## Hf2(CN2)N2 (space group P-3m1), Pd substitutional on Hf
the study of a defect (r2SCAN, along one configuration coordinate) results
defect luminescence FWHM at 300 K: 0.52 eV
total Huang-Rhys (HR) factor of the defect centre: 11.1

## Ta3Au2N (tantalum gold nitride) (space group P4_132)
r2SCAN results
shear modulus: 104 GPa
modulus of elasticity: 274 GPa

## Ag18MnN6Se5O18 (space group P1), (10-1) face
r2SCAN results
surface energy per unit area: 0.5 J m⁻²

## W4Mo5 intermetallic (space group I4/mmm)
RPBE results
hydrogen adsorption energy calculated with the RPBE functional: -0.63 eV
adsorption energy of OH calculated with the RPBE functional: -0.897 eV
RPBE adsorption energy of H relative to that of OH: 0.26 eV

## GaSiTe (space group R-3m)
r2SCAN results
calculated density: 4.53 g/cm3
energy relative to competing phases: 29 meV/atom
crystal binding energy relative to isolated atoms: 3.52 eV/atom

## ZnSnSbP (space group Cc), (110) surface
r2SCAN+rVV10 results
remark: from the mean of two faces 0.4 eV apart; about 0.4 eV more on a face of like energy; a learned potential puts a cut that couldn't be used 0.05 J/m² lower
E_vac − E_CBM (semilocal DFT): 3.83 eV
ionization energy (IE) calculated with a semilocal XC functional: 4.42 eV

## sulvanite Cu3NbS4 (space group P-43m)
HSE06 results
calculated energy band gap: 2.6 eV

## Sr5Bi2O2 (strontium bismuth oxide) (space group P4/mmm)
r2SCAN results
V/N: 29 Å^3/atom

## In7AlAs8 (indium aluminum arsenide) (space group F-43m), Ag substitutional on Al
the study of a defect (r2SCAN+rVV10, against HSE06's band edges) results
formation energy of the defect with the Fermi level at mid-gap, under growth conditions that favour it: 1.56 eV
defect formation energy at mid-gap on the lowest-energy site under the most favorable growth conditions: 1.56 eV

## GdNi(SO4)(OH)3 (space group Pnma)
r2SCAN+U results
remark: the magnetic order is undecided
largest local moment: 6.88 μ_B
magnetization: 0.00 T
energy change from FM to the most stable non-FM ordering: -4 meV per magnetic atom

## Na2MgSiO4 (space group Pc)
r2SCAN results
V/N: 13 Å^3/atom
lab value: volume = 12.65 Å³/atom (diffraction)

## Sn2O3 (tin oxide) (space group R-3)
a fit to the RPA's screening (on r2SCAN's bands) results
range-separation parameter: 1.25 Å⁻¹